Crystal  Space group  System  experiment  Functional  Remark  Result
La2TiScO6  P4/mmm  -  -  MACE-MPA-0 (machine-learned potential)  -  volume per atom 12.9 Å³/atom
Ti3Si5C8  P-4  -  -  rSCAN  -  directional harmonic mean hole mass ⟨1/mh*⟩⁻¹ 1.563 m₀
rutile-type NiF2  -  -  density = 4.814 g/cm³ (298 K, X-ray lattice constants), a = 4.651, c = 3.084 Å (tetragonal)  PBEsol  -  mass density 4.908 g cm⁻³; average nearest-neighbour interatomic distance 1.984 angstrom; a-axis length 4.636 angstrom; c 3.044 angstrom; average of the 6 shortest interatomic distances from the Ni site 1.993 angstrom
Ca2MgH4P2O10  P-1  -  -  RPBE+D3  -  directional harmonic mean hole mass ⟨1/mh*⟩⁻¹ 3.075 m₀
1T-NiTe2  P-3m1  -3% uniaxial strain along [0001], other dimensions held  -  LDA  -  mean density of states in a window of roughly ±0.2 eV centred on EF 0.494 states/eV per atom; Fermi velocity averaged over the Fermi surface 6.307 10⁵ m/s; elastic strain energy 6.900 meV atom⁻¹; uniaxial stress (+ tensile, − compressive) -3.486 GPa
GePb2C2  R3m  at 1.5 GPa  -  r2SCAN+SOC  -  mean density of states in a window of roughly ±0.2 eV centred on EF 0.321 states/eV per atom
GeH2  P43212  -  -  rev-vdW-DF2  doubtful: the k-points may have missed a band edge, or a crossing of bands  theoretical band-gap energy 1.15 eV
HfMoNi  Imma  -1.5% (001) biaxial strain  -  PBEsol  -  mean density of states in a window of roughly ±0.2 eV centred on EF 1.001 states/eV per atom; elastic strain energy 6.291 meV atom⁻¹; average in-plane stress (σxx + σyy)/2 (tensile > 0) -4.535 GPa
Na3LiS4  P-3m1  +2.4% biaxial strain in the (0001) plane, other dimensions held  -  MS2  -  theoretical band-gap energy 2.07 eV
NaCl-type LuS  -  -  volume = 19.21 Å³/atom (diffraction)  PBEsol  -  volume per atom 18.7 Å³/atom
Bi2GaInS6  P-6m2  -3% strain applied along the [0001] axis  -  PBEsol  -  elastic strain energy 3.208 meV atom⁻¹; uniaxial stress (+ tensile, − compressive) -1.309 GPa
TaW  Cmmm  -  -  PBEsol  without LO-TO splitting  top zone-centre optical mode 200 cm⁻¹
TiO2  P6222  +1% (10-10) biaxial strain  unstrained TiO2 (anatase, I41/amd): smallest direct gap = 3.5 eV  B3LYP  -  theoretical minimum direct energy gap 5.137 eV
GeSi5N8  Pm  -1.5% (001) biaxial strain  -  HSE06@PBE  -  theoretical band-gap energy 5.60 eV
Na2Cd3Te4  P-43m  at 1.5 GPa  -  PBEsol  -  a-axis length 6.606 angstrom; mass density 5.147 g cm⁻³; average nearest-neighbour interatomic distance 2.860 angstrom; shortest Na nearest-neighbour distance 2.860 angstrom; distance from sodium to the furthest atom in its first coordination sphere 2.861 angstrom; volumetric change -4.473 %
CdGeBi2  P-4m2  -  -  LDA  doubtful  Fermi velocity averaged over the Fermi surface 6.153 10⁵ m/s
Cs4BiTaCl12  P-3m1  -  -  PBE  -  mass density 3.300 g cm⁻³; average nearest-neighbour interatomic distance 2.761 angstrom; a-axis length 7.703 angstrom; average distance from the Cl site to its first coordination shell 2.555 angstrom
LiW3S6  P-3m1  -  -  PBE+D3(BJ)  -  mean density of states in a window of roughly ±0.2 eV centred on EF 0.483 states/eV per atom
InAlTe3  P63/mmc  -  -  PET-OMat-S (machine-learned potential)  -  lowest zone-center optical phonon frequency (negative if imaginary) -80.87 cm⁻¹
Pd2CoNi  P-6m2  -  -  PBEsol  -  mass density 10.76 g cm⁻³; average nearest-neighbour interatomic distance 2.583 angstrom; a-axis length 2.655 angstrom; average of the 12 shortest interatomic distances from the Pd site 2.623 angstrom
Na2MoO4  Fd-3m  -1% strain applied along the [001] axis  -  rev-vdW-DF2  doubtful  electron effective mass m* 4.51 m₀
barium monoferrite (BaFe2S4)  I4/m  +2.4% biaxial strain in the (001) plane  -  r2SCAN+rVV10  -  directional harmonic mean hole mass ⟨1/mh*⟩⁻¹ 2.218 m₀; largest local magnetic moment (spin contribution) 3.262 μ_B
AlTaO4  I-4m2  -  AlTaO4 (C2/m): volume = 11.73 Å³/atom (diffraction)  PBE  -  volume per atom 11.6 Å³/atom
Pb3HfSn2O9  Cmmm  on the lattice of Pb3HfTi2O9  -  PBE  -  average nearest-neighbour interatomic distance 2.170 angstrom; average of the 6 shortest interatomic distances from the Sn site 2.016 angstrom
ScAlNb2O8  Cm  -  -  rSCAN  doubtful  directional harmonic mean hole mass ⟨1/mh*⟩⁻¹ 4.688 m₀
In3GaP4  Amm2  sheared by +3.38% between the [100] and [010] axes  -  PBE  -  elastic strain energy 2.068 meV atom⁻¹; τ 0.772 GPa
MgCd2Zn3O6  P3m1  +2% biaxial (0001) strain at constant perpendicular cell length  -  LDA  -  average nearest-neighbour interatomic distance 1.986 angstrom; shortest O nearest-neighbour distance 1.930 angstrom; distance from oxygen to the furthest atom in its first coordination sphere 2.196 angstrom
SnGeS3Se  P1  -1.5% (001) biaxial strain  -  optB86b-vdW  -  electron effective mass m* 0.33 m₀
Bi2O2Se  I4/mmm  -1.6% strain applied along the [001] axis  -  PBEsol+D3(BJ)  -  theoretical minimum direct energy gap 1.471 eV
ScInGa2O6  R3  100% unlike-species pairs, R3 ordering  -  PBEsol  -  volume per atom 10.8 Å³/atom
In4PN3  P-43m  -  -  PBEsol  -  volume per atom 17.6 Å³/atom
FeSe  Cmme  +2.4% (001) biaxial strain  -  LAK  -  magnetization M 0.00 Bohr magnetons per atom